Computed values

## Ga5N2As3 in I-4m2
PBEsol results
ΔEf: -0.18 eV/atom

## BiS2 in P21
r2SCAN+D3(BJ) results
cell volume per atom: 24.0 Å³/atom

## Ga3CoLa in I4mm
r2SCAN results
ρab (phonon-limited, 300 K): 42.39 uOhm cm
c-axis resistivity due to electron-phonon scattering at room temperature: 67.79 uOhm cm
EPC constant λ: 0.762
electron mean free path λ (300 K): 3.023 nm

## VNbTa4N6 in P-6
rMS-RPBEl results
ΔEf: -0.97 eV/atom

## AlIn2ScN4 in P2/m
r2SCAN results
average electron effective mass: 0.18 m_e

## La2Cd2Sb2N in I4/mmm, using the Mg2La2Sb2N cell parameters
r2SCAN+D3(BJ) results
near-Fermi-level density of states (DOS, window half-width ≈ 0.2 eV): 0.365 states/eV per atom

## Ga4PNSb2 in Amm2
SCAN+rVV10 results
ΔEf: 0.00 eV/atom

## SrRbCO3F in P-6m2
r2SCAN results
wavenumber of the lowest-lying optical phonon at the Brillouin zone centre (negative if imaginary): 90.25 cm-1
average high-frequency dielectric constant: 2.311
orientationally averaged refractive index in the long-wavelength limit: 1.520
double refraction (ne − no): -0.104

## rock-salt SnTe
r2SCAN results
cell volume per atom: 32.3 Å³/atom
measured: volume 31.55 Å³/atom (diffraction)

## Ni2B in I4/mcm, biaxially strained by +1% in the (001) plane
WC results
near-Fermi-level density of states (DOS, window half-width ≈ 0.2 eV): 0.637 states/eV per atom

## Zr8FeNiCo2 in P422
PET-OMat-S (machine-learned potential) results
polycrystalline shear wave velocity: 1.558 km/s
Debye temperature derived from elastic moduli: 198.9 K

## PtLaGe in Fdd2
HSE06 results
cell volume per atom: 23.0 Å³/atom

## HfTaPt10 in C2/m
PBEsol results
incompressibility: 270 GPa

## YInCu2O4 in P-3m1, 1 + 1 superlattice
PBEsol results
ΔEf: -1.81 eV/atom

## Y2GeMoO8 in I-4
r2SCAN results
average electron effective mass: 2.84 m_e

## ScLaNa2SeS3 in Pm, biaxially strained by +2% in the (010) plane
WC results
cell volume per atom: 24.0 Å³/atom

## Sn2Pb2SSe3 in Pmm2, ε_[010] = +0.75%, uniaxial
PBEsol results
wavenumber of the lowest-lying optical phonon at the Brillouin zone centre (negative if imaginary): -94.48 cm-1

## IrLaGe in P4/nmm
HSE06 results
remark: doubtful
computed electronic band gap: 0.26 eV
measured: IrLaGe (tI12 (LaPtSi), I41md): band gap 0 eV (a metal, no gap)

## Ca3S2Se in P-3m1, biaxially strained by -1.2% in the (10-10) plane
r2SCAN results
remark: without LO-TO splitting
highest Γ-point phonon frequency: 316 cm-1

## Cd5Cu in Pmmm
SG4 results
near-Fermi-level density of states (DOS, window half-width ≈ 0.2 eV): 0.286 states/eV per atom

## ZnAg2GeSe2S2 in C2
B3LYP results
computed electronic band gap: 1.55 eV

## AlPdMg5 in P4/mmm
SG4 results
wavenumber of the lowest-lying optical phonon at the Brillouin zone centre (negative if imaginary): 123.5 cm-1

## GaIn4AsSb4 in Imm2, biaxially strained by +2.4% in the (001) plane
PET-OMat-S (machine-learned potential) results
wavenumber of the lowest-lying optical phonon at the Brillouin zone centre (negative if imaginary): 35.15 cm-1

## Sn3ZrO8 in Cm
r2SCAN results
maximum zone-centre vibrational frequency of the computational cell: 873.4 cm-1
mixing energy relative to SnO2 and ZrO2 in the C2/m structure: -1.942 meV/atom

## Al5InN6 in P31m
r2SCAN results
incompressibility: 199 GPa

## Cu2Zr2GeSiSb2 in P-4m2
r2SCAN results
ρ_calc: 7.316 g/cm³
nearest-neighbor distance averaged over all atoms: 2.714 Å
lattice parameter along the a axis: 3.835 Å
lattice parameter c: 10.09 Å
mean bond length between the Sb site and its 8 nearest neighbours: 2.785 Å

## Cu2Te2S in C2/m, using the Ag2Te2S cell parameters
HSE06 results
computed electronic band gap: 0.00 eV

## CdScKF6 in P312
r2SCANh results
computed direct gap Eg,dir: 7.059 eV

## CuCaP in P63/mmc
WC results
near-Fermi-level density of states (DOS, window half-width ≈ 0.2 eV): 0.145 states/eV per atom

## Si3GeSn2 in P3m1
MS2 results
remark: doubtful: it includes the strain energy of another functional's geometry
ΔEf: 0.16 eV/atom

## SrGeTeO6 in P312
rev-vdW-DF2 results
remark: doubtful: it includes the strain energy of another functional's geometry
ΔEf: -1.97 eV/atom

## SrAl2Te4 in P4/nbm
LDA results
ΔEf: -0.84 eV/atom